Task: estimate the GGA-PBE result for InY2AlN4 (P-4m2) (+1% uniaxial strain along [100]).
Answer: strain energy 0.440 meV atom⁻¹ and uniaxial normal stress (compression negative) 0.958 GPa

Task: estimate the GGA-PBE result for PbSi4C5 (R3m) (-1.2% biaxial strain in the (0001) plane) (remark: without LO-TO splitting).
Answer: top zone-centre optical mode 917 1/cm

Task: estimate the GGA-PBE result for a 2D sheet of InGaS2.
Answer: calculated VBM–CBM gap 2.11 eV

Q: What does r²SCAN give for HT-clinoenstatite MgSiO3 (remark: doubtful)?
A: The mh* (harmonic average over directions) is 2.857 m0.

Task: estimate the GGA-PBEsol result for hexagonal Nb2NiCo3 (P63/mmc, #194).
Answer: mass density 9.466 g/cm³, average nearest-neighbour interatomic distance 2.478 Å, a-axis lattice constant 4.728 Å, c lattice constant 7.636 Å and ⟨d⟩ from the Ni site to its 6 NNs 2.354 Å

Q: What does HSEsol give for a 2D sheet of InGaTe2?
A: The calculated smallest direct gap is 2.112 eV.

Q: What does GGA-PBEsol give for rhombohedral Sb (external pressure of 0.5 GPa)?
A: The lowest ω_opt(Γ) (< 0 if imaginary) is 89.79 1/cm.

Task: estimate the r²SCAN+rVV10 result for monoclinic Hf3ZrS8 (C2/m, #12) ([001] axis strained uniaxially by +1.6%).
Answer: calculated smallest direct gap 1.055 eV

Task: estimate the rev-vdW-DF2 result for rhombohedral CdCl2 (R-3m, #166).
Answer: calculated smallest direct gap 3.450 eV
In the lab, it shows a band gap of 6.4 eV (single crystal, near-normal-incidence reflectance).

Task: estimate the PBE0 result for tetragonal Cd3SSe2 (I-4m2, #119).
Answer: calculated VBM–CBM gap 2.34 eV

Q: What does LDA give for tetragonal CoNiSnSi (P4mm, #99) (ε_biax = -0.5% in the (001) plane)?
A: The a-axis lattice constant is 3.190 Å, the c lattice constant is 5.176 Å, the mass density is 8.337 g/cm³, the average nearest-neighbour interatomic distance is 2.328 Å, the shortest Sn–neighbor distance in the first coordination shell is 2.510 Å and the longest Sn–X distance (X = first-shell neighbor) is 3.190 Å.

Task: estimate the MACE-MPA-0 (machine-learned potential) result for tetragonal CaBGeP (P4/nmm, #129).
Answer: bulk modulus B0 56 GPa

Q: What does EAM (force field) give for 2H-Ag (hexagonal close-packed starting structure)?
A: The structural energy difference relative to the P63/mmc form is 0.20 meV atom⁻¹.

Task: estimate the GGA-PBE result for trigonal Cd3ZnSe4 (P3m1, #156) (applied [11-20]–[1-100] shear of +3%).
Answer: average nearest-neighbour interatomic distance 2.604 Å, shortest Se–neighbor distance in the first coordination shell 2.487 Å and longest Se–X distance (X = first-shell neighbor) 2.686 Å

Task: estimate the MACE-MPA-0 (machine-learned potential) result for trigonal YIn2N3 (P-3m1, #164).
Answer: elastic modulus C44 67.59 GPa, Poisson's ratio (Voigt–Reuss–Hill average) 0.274, longitudinal wave speed cL in a polycrystal 5.918 km/s, speed of sound (shear waves, polycrystal) 3.301 km/s and Debye temperature ΘD from the average sound velocity 457.2 K

Q: What does GGA-PBE give for cubic HfZr3N4 (Pm-3m, #221)?
A: The formation enthalpy is -1.74 eV atom⁻¹.